First-principles data

Crystal	Space group	Case	Method	Remark	Result	measured
AlInWO₆	P312, #149	-	r²SCAN+D3(BJ)	-	computed bandgap energy 2.71 eV	-
Pt₂AgCu	P4mm, #99	-	EAM (force field)	-	volume 14.5 Å³/atom	-
Mg₂La₃In	P4/mmm, #123	-	DFT-PBEsol	-	out-of-plane (c-axis) ρλ product 16.84 10⁻¹⁶ Ω m²; Poisson's ratio from the Hill-averaged bulk and shear moduli 0.284; polycrystalline longitudinal elastic wave velocity vl 3.493 km s⁻¹; S-wave velocity of the polycrystalline material 1.917 km s⁻¹; Debye temperature from elastic wave velocities 205.2 K	-
AlB₂N₃	Imm2, #44	under an applied pressure of 8 GPa	MN15	-	computed Eg^dir 6.501 eV	-
Cs₂MgPbSe₄	I4̄2m, #121	-	DFT-HSE06	-	volume 34.5 Å³/atom	-
zinc aluminum selenide	I4̄2m, #121	-1% biaxial strain parallel to (110)	DFT-HSE06	-	volume 23.8 Å³/atom	unstrained ZnAl2Se4 (I-4): volume 23.58 Å³/atom (diffraction)
W₂CoIrNi₂Si₆	Fmm2, #42	-	PET-OMat-S (machine-learned potential)	-	G_VRH 62.17 GPa; Young's modulus E in the Hill approximation 166.4 GPa; highest Gamma-point phonon wavenumber of the calculated cell 393.7 cm^-1; mixing energy relative to WCoNiSi₃ and WIrNiSi₃ in the Pmm2 structure 3.696 meV per atom; Poisson's ratio from the Hill-averaged bulk and shear moduli 0.338; polycrystalline longitudinal elastic wave velocity vl 5.445 km s⁻¹	-
NbOsSb	F4̄3m, #216	-	DFT-r2SCAN	-	computed bandgap energy 0.49 eV	-
Ta4AlW5	P4/mmm	-	EAM (force field)	-	volume 16.8 Å³/atom	-
LaZnIn₂	C2/m, #12	-	PET-MAD-S 1.6 (machine-learned potential)	-	volume 25.2 Å³/atom	-
HfTi2N2	Immm	at 2.5 GPa	DFT-HSE06	-	electronic density of states near the Fermi level (within about 0.2 eV) 0.276 states/eV per atom	-
CaSc2ZrO6	R3	-	DFT-PBEsol	-	bulk modulus B0 160 GPa	-
ilmenite-type calcium metaplumbate	R3̄, #148	-	DFT-PBEsol	-	bulk modulus B0 113 GPa	-
Nb3Rh	Pm-3n	-	PET-OMAD-S (machine-learned potential)	-	G_VRH 73.00 GPa; Young's modulus E in the Hill approximation 193.3 GPa; elastic stiffness constant C11 320.3 GPa; elastic stiffness constant C12 114.1 GPa; elastic stiffness constant C44 57.76 GPa; highest Gamma-point phonon wavenumber of the calculated cell 261.6 cm^-1	-
LuZnPO	R3̄m, #166	[11̄00] axis strained uniaxially by -1.6%	DFT-r2SCAN	doubtful	one-third of the trace of the high-frequency dielectric tensor 7.786; mean long-wavelength refractive index 2.790	-
BaCu₂In	R3̄m, #166	cell parameters taken from BaPt₂In	DFT-r2SCAN	doubtful	ωp ∥ c 2.294 eV; out-of-plane (c-axis) ρλ product 38.01 10⁻¹⁶ Ω m²	-